At the GGA-PBE level, S at the P position (site 2 of 3) in ordered NbAs0.25P0.75 [Cc] (substituted fraction x = 1/12) shows a substitutional energy of -0.1 eV.

According to GGA-PBEsol, ordered Mg0.5Zn0.5Te0.875Se0.125 [Pm] has an electron effective mass of 0.13 m0.

Experiment gives HfO2 (phase not stated) an electron affinity of 2.5 eV. At the GGA-PBEsol level, a HfO2(100) slab [Pca21] (film thickness 7.8 Å) shows a conduction band minimum below the vacuum level of 3.2 eV.

At the GGA-PBE level, WNb2CN2 [P3m1] shows a compression modulus of 329 GPa.

According to LDA, a neutral Mo-on-Al antisite in AlMo6Si [Pm-3] (32-atom supercell, elemental reference states) (remark: doubtful: it includes the strain energy of another functional's geometry) has a defect formation energy of 2.0 eV.

According to PBE+D3(BJ), a LiCsTeO4(100) slab [I-4] (film thickness 6.0 Å) has a conduction band minimum below the vacuum level of 2.6 eV.

According to r2SCAN+rVV10, a 2D slab of ordered HfS0.5SeTe0.5 [Pm] (1 layer thick) has a valence band maximum below the vacuum level of 5.2 eV.

Experimentally, Al0.25Ga0.75N (alloy) has an optical gap of 4.2 eV (film, nanostructure, 10 K, approximate absorption edge, waveguide layer in GaN quantum dot heterostructure, photoluminescence excitation). At the PBEsol0 level, ordered Al0.25Ga0.75N [P3m1] shows a calculated max. energy gap near EF of 4.338 eV and a calculated electronic gap between occupied and empty levels of 4.338 eV.

According to HSE, InAl2As2Sb [Imm2] has a calculated max. energy gap near EF of 1.298 eV and a calculated electronic gap between occupied and empty levels of 1.298 eV.

At the optB88-vdW level, TeS3 [Im-3m] (remark: doubtful) shows an electronic density of states near the Fermi level (within about 0.4 eV) of 0.526 states/eV per atom and a ΔH_mix from the Pm-3m end members Te and S of -24.85 meV atom⁻¹.

According to LAK, SnSb2Te4 [R-3m] has a calculated bandgap of 0.2 eV.

According to LAK, a neutral missing Te atom (next to 3 Cd and 1 Mg) in ordered Mg0.5Cd0.5Te [P3m1] (36-atom supercell, elemental reference states) (remark: doubtful: it includes the strain energy of another functional's geometry) has a defect formation energy of 2.5 eV.

According to LDA, a WTaN2(11-20) slab [P-6m2] (film thickness 5.8 Å) (remark: doubtful: it includes the strain energy of another functional's geometry) has a surface energy γ of 2.9 J m-2.

At the rev-vdW-DF2 level, PdPtSe4 [P21/c] (remark: doubtful) shows a unit-cell edge length c of 7.786 Å.

At the GGA-PBEsol level, Ga4SbAs3 [P-43m] shows a ρ of 5.382 g/cc, an average nearest-neighbor distance ⟨dNN⟩ of 2.489 Å, a unit-cell edge length a of 5.779 Å, an average distance from Sb to its 4 nearest neighbors of 2.586 Å and an average distance from As to its 4 nearest neighbors of 2.475 Å.

At the GGA-PBE level, a neutral missing Ge atom in quartz-type GeO2 (supercell size: 27 atoms, chemical potential limit: Ge-rich) (remark: doubtful: it includes the strain energy of another functional's geometry) shows a defect formation energy of 11.4 eV.

According to HSE, the (100) surface of LaCuOSe [P4/nmm] (6.0 Å film) has a valence band maximum below the vacuum level of 3.9 eV.

According to GGA-PBEsol, Al2ScYN4 [R-3m] (remark: without LO-TO splitting) has a maximum zone-center phonon frequency (no LO-TO splitting) of 709 1/cm.

According to SevenNet-l3i5 (machine-learned potential), FeCrV2 [P4/mmm] has an E_f of -0.2 eV atom⁻¹.

At the optB88-vdW level, Ta2HfC3 [Immm] shows an electronic density of states near the Fermi level (within about 0.2 eV) of 0.275 states/eV per atom.

Experimentally, Sn (I41/amd) has a vacancy formation energy of 0.51 eV (assignment to single vacancy uncertain). At the SevenNet-0 (machine-learned potential) level, a neutral monovacancy in α-Sn (32-atom supercell, elemental reference states) shows a defect formation energy of 0.9 eV.

When HInO2 (Pmn21) is measured, the optical gap is 3.7 eV (at an unstated temperature, by diffuse reflectance, on a powder). At the PBE0@PBE level, the (100) surface of HInO2 [Pmn21] (8.1 Å film) shows a calculated direct gap Eg,dir of 4.095 eV.

According to PBE+D3(BJ), TiSeS [P-3m1] has an electronic density of states near the Fermi level (within about 0.4 eV) of 0.297 states/eV per atom.

According to r²SCAN, a neutral missing N atom (site 2 of 4) in α-Ge3N4 (28-site supercell) has a net spin magnetic moment per cell of 0.999 Bohr magnetons and a maximum atom-resolved spin moment of 0.137 Bohr magnetons.

According to SevenNet-0 (machine-learned potential), RhCo [C2/m] has a lowest zone-centre optic mode frequency (negative when imaginary) of 76.22 1/cm.

According to GGA-PBEsol, SeS [P4/mmm] has an electronic density of states near the Fermi level (within about 0.4 eV) of 0.522 states/eV per atom.

According to GGA-PBEsol, Sb at the Te position (next to 1 Ti and 2 V) in a sheet of VTiTe4 (substituted fraction x = 1/24) has a unit-cell edge length a of 3.577 Å, a lattice constant b of 6.188 Å, a thickness excluding van der Waals radii of 3.600 Å, a doped-site bond distance d_avg, averaged over the 3 nearest neighbours of 2.770 Å and a ΔA_atom/A_atom of -0.751 %.

According to GGA-PBEsol, a Sn3SeTe2(10-10) slab [P-3m1] (film thickness 15.1 Å) has a conduction band minimum below the vacuum level of 4.2 eV.

At the r2SCAN+D3(BJ) level, Y2ScLuO6 [Cm] shows an electron effective mass of 1.65 m0.

According to MS2, Sb substituting for P (next to 2 Al and 2 Ga) in GaAl3N2P2 [Pm] (1 in 8) has a calculated max. energy gap near EF of 0.495 eV and a calculated electronic gap between occupied and empty levels of 0.495 eV.

According to HSE03, a KC(100) slab [Immm] (film thickness 11.7 Å) has a calculated direct gap Eg,dir of 3.758 eV.

At the GGA-PBEsol level, an AlCu2ScO4(010) slab [C2/m] (film thickness 6.1 Å) shows an average nearest-neighbor distance ⟨dNN⟩ of 1.837 Å, a slab thickness d between the centres of the outermost atoms of 4.654 Å and a smallest interatomic separation of 1.750 Å.